DFT results

Zn$_{6}$S$_{4}$SeTe (P3m1, trigonal) was studied in DFT (PBEsol), where its G$_{Hill}$ equals 30.96 GPa, its aggregate Young's modulus Y (VRH) equals 80.81 GPa, its elastic stiffness coefficient c$_{11}$ equals 113.6 GPa, its elastic stiffness coefficient c$_{12}$ equals 51.42 GPa and its elastic stiffness coefficient c$_{13}$ equals 40.27 GPa. fcc Ca (+1.5% uniaxial strain along [111]) was studied in hybrid DFT (HSE06), where its theoretical energy gap equals 0.00 eV. Experiment gives unstrained Ca (Fm-3m) a band gap of 0 eV (a metal, no gap). BaAu$_{2}$SiTe$_{4}$ (I222, orthorhombic) was studied in DFT (PBEsol), where its volume equals 31.1 A^3/atom. Ga$_{2}$Al$_{5}$P$_{4}$Sb$_{3}$ (R3m, rhombohedral) (+3% biaxial strain in the (11-20) plane) was studied in r²SCAN+rVV10, where its volume equals 24.9 A^3/atom. Within PET-OMAD-S (machine-learned potential), Na$_{2}$BaSnCl$_{6}$ (R3, rhombohedral) is found to have a G$_{Hill}$ of 6.96 GPa, an aggregate Young's modulus Y (VRH) of 18.77 GPa, an elastic stiffness coefficient c$_{11}$ of 29.87 GPa, an elastic stiffness coefficient c$_{12}$ of 19.33 GPa, an elastic stiffness coefficient c$_{13}$ of 14.89 GPa and an elastic stiffness coefficient c$_{33}$ of 27.98 GPa. Within HISS+SOC, Ba$_{2}$NI (P6$_{3}$/mmc, hexagonal) (at 0.5 GPa) is found to have a theoretical minimum direct energy gap of 2.331 eV. Within DFT (LDA), ZnCd$_{3}$Te$_{3}$Se (R3m, rhombohedral) is found to have a m$_{e}$* of 0.04 m_0. Within MS2, TaPt2 (Immm) (remark: doubtful: it includes the strain energy of another functional's geometry) is found to have an enthalpy of formation of -0.75 eV per atom. Pb$_{4}$ZnS$_{4}$Se (R3m, rhombohedral) was studied in DFT (LDA), where its theoretical energy gap equals 0.00 eV. Within DFT (PBEsol), Rb$_{2}$H$_{2}$S (C2/c, monoclinic) (remark: without LO-TO splitting) is found to have a highest optical phonon frequency at Γ of 4003 cm-1. Sc$_{6}$O (P-31m, trigonal) (-1.5% uniaxial strain along [0001]) was studied in hybrid DFT (HSE06), where its volume equals 20.9 A^3/atom. Within mBJ, tetragonal Al₂GaInN₄ (I-4) (biaxial ε_∥ = +1.5%, (001) plane) is found to have a theoretical energy gap of 3.00 eV. Within hybrid DFT (HSE06), In$_{2}$AlN$_{3}$ (P-3m1, trigonal) (+2.4% biaxial strain in the (0001) plane, other dimensions held) is found to have a theoretical minimum direct energy gap of 1.952 eV. Within DFT (r2SCAN), Na$_{2}$SrSe$_{2}$ (P-3m1, trigonal) is found to have a unit-cell edge length a of 4.612 Å, a lattice constant c of 7.526 Å, a mass density of 3.491 g/cc, a mean nearest-neighbour (NN) spacing of 2.928 Å and a mean bond length at the Na site for 4-fold coordination of 2.892 Å. Ta$_{2}$Nb$_{2}$Fe (I4/mmm, tetragonal) was studied in AM05, where its net spin moment equals 0.10 μB per atom. Within DFT (PBEsol), chalcopyrite AgAlS$_{2}$ is found to have an enthalpy of formation of -0.76 eV per atom. Within hybrid DFT (HSE06), LiSnGaF$_{6}$ (P312, trigonal) is found to have a m$_{e}$* of 0.63 m_0. Within DFT (PBEsol), TiVRu$_{2}$N$_{2}$ (Imm2, orthorhombic) is found to have a lowest Γ-point phonon frequency excluding acoustic modes (imaginary reported as negative) of 29.34 cm-1. YRh$_{2}$NiB (P4/mmm, tetragonal) (-1% uniaxial strain along [100]) was studied in hybrid DFT (HSE06), where its lowest Γ-point phonon frequency excluding acoustic modes (imaginary reported as negative) equals 109.5 cm-1. MoSnS$_{2}$Se$_{2}$ (P-6m2, hexagonal) was studied in rVV10 (remark: doubtful: it relaxed to a cell whose proportions differ from the given one's by over 8%), where its lowest Γ-point phonon frequency excluding acoustic modes (imaginary reported as negative) equals 10.72 cm-1. Within r²SCAN+D3(BJ), InGa7Se6S2 (P3m1) (at 0.5 GPa) is found to have a lowest Γ-point phonon frequency excluding acoustic modes (imaginary reported as negative) of 14.03 cm-1. Within DFT (r2SCAN), stannite Cu$_{2}$CoSnS$_{4}$ (remark: not the ground state) is found to have a unit-cell edge length a of 5.382 Å, a lattice constant c of 10.71 Å, a mass density of 4.634 g/cc and a mean nearest-neighbour (NN) spacing of 2.309 Å. In the lab, it shows a = 5.402, c = 10.805 Å (stannite, 300 K) and a density of 4.56 g/cm³ (tetragonal, calculated from lattice parameters, X-ray). CdLa$_{2}$VO$_{6}$ (R-3, rhombohedral) was studied in PBEsol+U, where its largest single-site spin moment (m$_{max}$) equals 0.950 μB. Cu$_{2}$HfSTe$_{2}$ (C2/m, monoclinic) was studied in DFT (PBEsol), where its enthalpy of formation equals -0.62 eV per atom. hexagonal CdSe (+1% biaxial strain in the (10-10) plane) was studied in PBEsol+D3(BJ), where its volume equals 27.6 A^3/atom. Experimentally, unstrained CdSe (P63mc) has a volume of 28.05 Å³/atom (diffraction). Within hybrid DFT (HSE06), CoPt3Al4 (R3) (at 4.5 GPa) is found to have a volume of 13.6 A^3/atom. Within hybrid DFT (HSE06), Ti$_{4}$AlSnC$_{2}$ (P-6m2, hexagonal) (remark: doubtful: it includes the strain energy of another functional's geometry) is found to have an enthalpy of formation of -0.84 eV per atom. Within DFT (r2SCAN), WTi3N4 (Cmm2) (on the lattice of WMo3N4) (remark: doubtful) is found to have an electrical resistivity at 300 K of 95.5 micro-ohm cm. TiTaW6 (Amm2) was studied in DFT (r2SCAN), where its electrical resistivity at 300 K equals 6.1 micro-ohm cm. PdPtSi2 (Pmn21) was studied in DFT (r2SCAN), where its enthalpy of formation equals -0.61 eV per atom. Y$_{3}$AsS$_{2}$ (P-3m1, trigonal) was studied in optPBE-vdW, where its volume equals 22.6 A^3/atom. NbMo$_{2}$Si$_{6}$ (C222, orthorhombic) (+2% biaxial strain in the (001) plane, other dimensions held) was studied in SevenNet-0 (machine-learned potential) (remark: without LO-TO splitting), where its highest optical phonon frequency at Γ equals 367 cm-1.